Simulation summary

1. tetragonal LiBO₂: r2SCAN+rVV10 self-trapped hole (STH) binding energy 0.87 eV, self-trapped hole level depth 2.52 eV
2. hexagonal Li1 Rh1 (P6̄m2), (0001) surface plane: r2SCAN E_vac − EF 2.35 eV
3. TbCo2Ge2 (I4/mmm): LDA cell volume per atom 14.8 Å3/atom [experimental value: volume 16.00 Å³/atom (diffraction)]
4. Y2Os (I4/mcm): PBE cell volume per atom 24.6 Å3/atom
5. spinel Li₂ZnCl₄: a fit to the RPA's screening (on r2SCAN's bands) inverse screening length μ 1.29 Å⁻¹
6. NC-terminated Si-face 3C-SiC(111) under −1% strain: PBEsol grafting reaction energy -0.209 eV per site
7. sodium-doped SnS with a dopant concentration of 10^18.2 cm⁻³, grown at 275 °C and anion share 1: HSE (33% exact exchange) defect energies in mass action (remark: in holes, at the solubility limit) log10 of the maximum achievable doping in cm⁻³ 18.88
8. ThTc2Si2 (I4/mmm), (001) surface, another cut: r2SCAN surface energy γ 1.55 J/m2
9. Li3Ba4AlP2 (R3m): BEEF-vdW net spin moment 0.07 Bohr magnetons per atom
10. rhombohedral Al1 Ba2 O6 Sb1 (R3̄m): r2SCAN ΔHf -2.71 eV per atom
11. cubic Na2 O1 (Fm3̄m): PBEsol ΔHf -1.22 eV per atom [experimental value: formation enthalpy -415.2 kJ/mol, or -1.434 eV/atom (298 K)]
12. tetragonal Ir1 La1 Sn2 Zn1 (P4/nmm): r2SCAN calculated band gap 0.00 eV
13. orthorhombic Cu1 Mg1 Ni2 Y3 (Pmmn): r2SCAN (remark: the magnetic order is undecided) net spin moment 0.06 Bohr magnetons per atom
14. monoclinic Cs1 F2 Tl1 (P2₁/m): HSE06 calculated min. direct gap 4.97 eV
15. orthorhombic La1 Mg2 Ni1 (Cmcm): r2SCAN ΔHf -0.21 eV per atom
16. tetragonal Li1 S4 Sb1 Zn1 (I4̄): r2SCAN+rVV10 ΔHf -0.66 eV per atom